Simulation summary

[GGA-PBE] Al₆P₂As₃Sb (space group Cm): calculated band-gap energy = 1.33 eV
[HSE06@PBE] β-gallium monoselenide, two-dimensional structure, number of layers: 2: calculated smallest direct gap = 2.313 eV; vs experimental value: bulk GaSe (P63/mmc): smallest direct gap = 1.97 eV (powder, diffuse reflectance)
[WC] Ni₅Gd (space group P6/mmm): magnetic moment = 1.37 μB per atom; vs experimental value: saturation moment per atom = 1.02 μB (CaCu5 type, 1.4 K)
[GGA-PBEsol] Sn₂CuAu (space group P6̄m2), bismuth atom occupying a tin lattice site (next to 6 Au), 1-in-16 replacement: mean density of states in a window of roughly ±0.4 eV centred on EF = 0.332 states/eV per atom
[DFT-LDA] SnHfS₂Se₂ (space group Pm) (remark: doubtful: it includes the strain energy of another functional's geometry): E_f = -0.91 eV atom⁻¹
[PBE+D3(BJ)] 2H-LaBr2 (space group P63/mmc), sheet, 1 layer: work function = 4.04 eV
[r2SCAN meta-GGA] NiPtV (space group Pmmm): mean density of states in a window of roughly ±0.4 eV centred on EF = 0.772 states/eV per atom
[GGA-PBE] Al₂AgNiRu (space group I4mm): mean density of states in a window of roughly ±0.4 eV centred on EF = 0.425 states/eV per atom